Calculated properties

We ran DFT-PBE on hexagonal TaNbCN in P-6 (-2% uniaxial strain along [0001]) and found that its atomic volume is 11.8 A^3/atom.
When cubic Ca3Pb in Pm-3m (+0.8% uniaxial strain along [001]) is calculated with DFT-PBE, the atomic volume is 32.9 A^3/atom.
When W3MoO8 in P-6m2 is calculated with rVV10, the atomic volume is 11.7 A^3/atom.
When Ge in Ia-3 is calculated with DFT-PBEsol, the atomic volume is 21.9 A^3/atom. Measurements on Ge (Fd-3m) find a volume of 22.63 Å³/atom (298 K, diffraction).
We ran DFT-PBE on cubic titanium orthosilicate in F-43m (+0.75% biaxial strain in the (001) plane) and found that its atomic volume is 21.0 A^3/atom.
When monoclinic Ni2Cu3 in C2/m (-3% biaxial strain in the (001) plane) is calculated with PET-OMAD-S (machine-learned potential), the atomic volume is 10.6 A^3/atom.
We ran DFT-PBEsol on Nb3V2N5 in I4/mmm and found that its atomic volume is 9.8 A^3/atom.
When rhombohedral VGe2Sb in R3m (-1.6% biaxial strain in the (0001) plane) is calculated with DFT-PBEsol, the atomic volume is 18.8 A^3/atom.
When PtAs2 in Pa-3 is calculated with DFT-r2SCAN, the atomic volume is 18.1 A^3/atom. Measurements on it find a volume of 17.70 Å³/atom (diffraction).
We ran DFT-r2SCAN on gamma-Ba4Ta2O9 in P63/m (-1.2% biaxial strain in the (0001) plane) and found that its atomic volume is 17.5 A^3/atom. As measured, unstrained Ba4Ta2O9 (P63/m) has a volume of 17.83 Å³/atom (diffraction).
We ran vdW-DF-cx on orthorhombic potassium plumbate in Cmc21 and found that its atomic volume is 18.7 A^3/atom. In experiments on K2PbO3 (P63/mcm), the volume is 15.87 Å³/atom (diffraction).
We ran DFT (LDA) on triclinic ordered In0.75Al0.25As in P1 (Cm order with 42% unlike pairs) and found that its atomic volume is 26.1 A^3/atom.
When 1T-ferrous chloride in P-3m1 is calculated with rev-vdW-DF2, the atomic volume is 20.3 A^3/atom. Experiment gives FeCl2 (R-3m) a volume of 21.91 Å³/atom (diffraction).
When CuPt-ordered GaP0.5As0.5 in R3m (-1% biaxial strain in the (0001) plane) is calculated with SCAN, the atomic volume is 21.3 A^3/atom.
We ran DFT-PBEsol on ScLuO3 in P3m1 and found that its atomic volume is 11.7 A^3/atom.
We ran PET-OMAD-S (machine-learned potential) on sphalerite-type cadmium telluride (-1.2% uniaxial strain along [111]) and found that its atomic volume is 34.1 A^3/atom. In the lab, unstrained CdTe (F-43m) shows a volume of 34.01 Å³/atom (diffraction).